Calculated properties

monoclinic Cs<sub>2</sub>Zr<sub>2</sub>O<sub>5</sub> (cesium zirconium oxide) (C2/m) by hybrid DFT (HSE06) -> calculated band gap 5.6 eV
rhombohedral As<sub>8</sub>O<sub>13</sub> (R3m) by r2SCAN+D4 -> density 4.01 g/cm³, energy above competing phases 22 meV/atom
SrGa2H2 (P-3m1) by HSE06 with spin-orbit coupling -> inversion energy by HSE06 (negative if inverted) 0.65 eV, band gap by HSE06 with spin-orbit coupling 0.00 eV, topological band gap by HSE06 0.00 eV
dolomite-type BaTi(BO3)2 (R-3) by r2SCAN+rVV10 -> density 4.24 g/cm³, energy above competing phases 7 meV/atom, cohesive energy 6.78 eV/atom
monoclinic Br<sub>2</sub>Ge<sub>3</sub>I<sub>2</sub>Te (C2) by r2SCAN, of the electrons alone -> refractive index 2.750, birefringence 0.913
D022 NbNi<sub>3</sub> by DFT (r2SCAN) -> formation energy -0.3 eV per atom [experiment: NbNi3 (δ): formation enthalpy = -0.33 eV/atom]
Li2Ge3ON4 (Cm), gap: HSE06, wavelength: 589, thickness: 500 by r2SCAN with independent particles and HSE06's gap -> spread of the onset of absorption between polarisations 1.28 eV, absorption coefficient at 589 nm 0.00 per μm, limiting solar efficiency of a film 500 nm thick 1.7 %, electronic permittivity by independent particles 4.26, Abbe number 29.7
tetragonal CaF<sub>4</sub>N<sub>2</sub>Th<sub>2</sub> (I4/mmm), temperature: 300 by Boltzmann equation in PET-MAD, on a structure that the potential relaxed and DFT didn't -> mean lattice thermal conductivity at 300 K by the Boltzmann equation in a learned potential 4.12 W/(m K), lattice thermal conductivity in its best direction at 300 K by the Boltzmann equation in a learned potential 5.39 W/(m K), lattice thermal conductivity in its worst direction at 300 K by the Boltzmann equation in a learned potential 1.59 W/(m K), ratio of the best direction's lattice thermal conductivity to the worst's at 300 K by the Boltzmann equation in a learned potential 3.39, mean lattice thermal conductivity with one isotope of each element at 300 K by the Boltzmann equation in a learned potential 4.12 W/(m K), mean width of the phonons, as a share of their frequency, at 300 K by the Boltzmann equation in a learned potential 5.2 %
scheelite-type lutetium vanadate (I4<sub>1</sub>/a) by DD-r2SCANH with spin-orbit coupling -> calculated band gap 4.8 eV [experiment: LuVO4 (I41/amd): band gap = 3.87 eV (luminescence excitation spectra)]
orthorhombic YGe (yttrium germanide) (Pnma) by PBEsol with the coupling to phonons -> Sommerfeld coefficient γ 2.71 mJ/(mol K²)
trigonal LiYSe<sub>2</sub> (lithium yttrium selenide) (P3m1) by r2SCAN+rVV10 -> calculated band gap 0.6 eV
K2AgCl3 (Imm2) by r2SCAN+rVV10 -> volume 27 Å³ per atom